{"formula": "Ge3Sn", "sg": "P-4m2", "case": "-1% biaxial strain in the (100) plane", "xc": "WC", "density of states within about 0.2 eV of the Fermi energy [states/eV per atom]": 0.064}
{"formula": "TiWAl4 intermetallic", "sg": "Amm2", "case": "[001] axis strained uniaxially by -1%", "xc": "EAM (force field)", "cell volume per atom [Å^3/atom]": 17}
{"formula": "orthorhombic zinc silicon nitride", "case": "[001] axis strained uniaxially by -2%", "xc": "GLLB-SC", "CBM effective mass [m0]": 0.34}
{"formula": "TaSnSe4 (tantalum tin selenide)", "sg": "P2/m", "case": "[001] axis strained uniaxially by +3%", "xc": "LDA", "cell volume per atom [Å^3/atom]": 24}
{"formula": "yttrium scandate (YScO3)", "sg": "P3m1", "xc": "MACE-MPA-0 (machine-learned potential)", "formation energy from the elements [eV atom⁻¹]": -3.6}
{"formula": "Tl3BiCl6 (thallium bismuth chloride)", "sg": "Fm-3m", "xc": "MACE-MPA-0+D3(BJ) (machine-learned potential)", "lowest zone-centre optic mode frequency (negative when imaginary) [cm-1]": -75.44}
{"formula": "TiSiC2", "sg": "R3m", "xc": "r2SCAN", "cell volume per atom [Å^3/atom]": 12}
{"formula": "jadeite (AlNaO6Si2)", "case": "(001)-plane biaxial strain: +1.5%, cell clamped out of plane", "xc": "PET-OMat-S+D3(BJ) (machine-learned potential)", "energy relative to the unstrained structure [meV per atom]": 4.375, "mean in-plane stress (negative in compression) [GPa]": 4.374}
{"formula": "Nb2O5", "sg": "Pmmn", "case": "on the lattice of V2O5", "xc": "PBEsol", "mean nearest-neighbour distance [angstrom]": 1.811, "average nearest-neighbor distance at the 5-coordinate Nb site [angstrom]": 1.909}
{"formula": "hexagonal dicobalt germanide", "case": "at 4 GPa", "xc": "WC", "density of states within about 0.2 eV of the Fermi energy [states/eV per atom]": 1.073}
{"formula": "CoTiF6 (cobalt titanium fluoride)", "sg": "Fm-3m", "case": "under biaxial strain of -4.5% in the (001) plane", "xc": "r2SCAN", "remark": "not the ground state", "maximum atom-resolved spin moment [μ_B]": 2.546, "mean in-plane stress (negative in compression) [GPa]": -15.55}
{"formula": "iron monoaluminide (FeAl)", "sg": "Pm-3m", "case": "under biaxial strain of +1.6% in the (001) plane", "xc": "PBE", "density of states within about 0.2 eV of the Fermi energy [states/eV per atom]": 1.143, "mean Fermi velocity ⟨vF⟩ [10⁵ m/s]": 2.955, "spin polarization ratio near the Fermi energy [%]": -76.19, "maximum atom-resolved spin moment [μ_B]": 0.759, "energy relative to the unstrained structure [meV per atom]": 4.684, "mean in-plane stress (negative in compression) [GPa]": 3.722, "observed": "unstrained FeAl (Pm-3m): ordered moment = 0 μB (for Fe)"}